Simulation summary

crystal	symmetry	system	method	V/N [Å³/atom]	experimental value
HfGeSi2O8	Imm2, no. 44	-	DFT (PBEsol)	9.5	-
GeScInTe4	I-4m2, no. 119	-	MACE-MPA-0 (machine-learned potential)	30.8	-
Ru4GeSi3	R3, no. 146	(0001)-plane biaxial strain: +1.5%	DFT (PBEsol)	13.5	-
Cs4SbFeO5	Cm	-	PBE+U	29.4	-
Si6C4SnGe	P1, no. 1	(001)-plane biaxial strain: -0.5%	PET-OMat-S (machine-learned potential)	13.8	-
LaTaO4	P-4m2, no. 115	-	MACE-MPA-0+D3(BJ) (machine-learned potential)	12.4	LaTaO4 (Cmc21): volume = 13.70 Å³/atom (diffraction)
GaAlBP3	P3m1, no. 156	-	DFT (PBE)	17.7	-
AlTaO4	P2/c	-	DFT (PBE)	10.3	AlTaO4 (C2/m): volume = 11.73 Å³/atom (diffraction)
Zn4S3Se	P3m1, no. 156	(0001)-plane biaxial strain: -2%	DFT (PBE)	20.4	-
HfZr4O10	I4/m, no. 87	(001)-plane biaxial strain: -1.5%	DFT (PBEsol)	10.5	-
ScInN2	Cm, no. 8	-1.5% uniaxial deformation along [010]	BLYP	12.8	-
Zn2SSe	P-4m2, no. 115	-	DFT (PBE)	21.8	-
Pr2O3	P-3m1, no. 164	-	DFT (PBEsol)	14.5	Pr2O3 (P321): volume = 15.40 Å³/atom (diffraction)
Sb3N5	Cmcm, no. 63	-	SevenNet-l3i5 (machine-learned potential)	14.1	-
InLiO	P4222, no. 93	4 GPa	DFT (PBE)	16.1	-
Ge3Si5	Cm, no. 8	-	DFT (r2SCAN)	21.0	-
InAl7P5As3	Cm, no. 8	-	DFT (PBE)	22.5	-
TaW2Ge3Si3	Cm, no. 8	-	PET-OMAD-S (machine-learned potential)	14.5	-
InAl7P8	R3m, no. 160	-	PET-MAD-S 1.6 (machine-learned potential)	21.1	-
Al4ZrC4	P-3m1	-1% uniaxial strain along [1-100]	DFT (PBE)	11.9	-
ScGaBN3	P-3m1, no. 164	-	PET-OMat-S (machine-learned potential)	11.0	-
AuPtCd2Pb2	F222, no. 22	-	AM05	22.3	-
HfZrO4	P21, no. 4	-	CHGNet 0.3.0+D3(BJ) (machine-learned potential)	11.7	-
CuAu-ordered Ga2AsSb	P-4m2	+3% uniaxial strain along [001]	MACE-MPA-0 (machine-learned potential)	26.9	-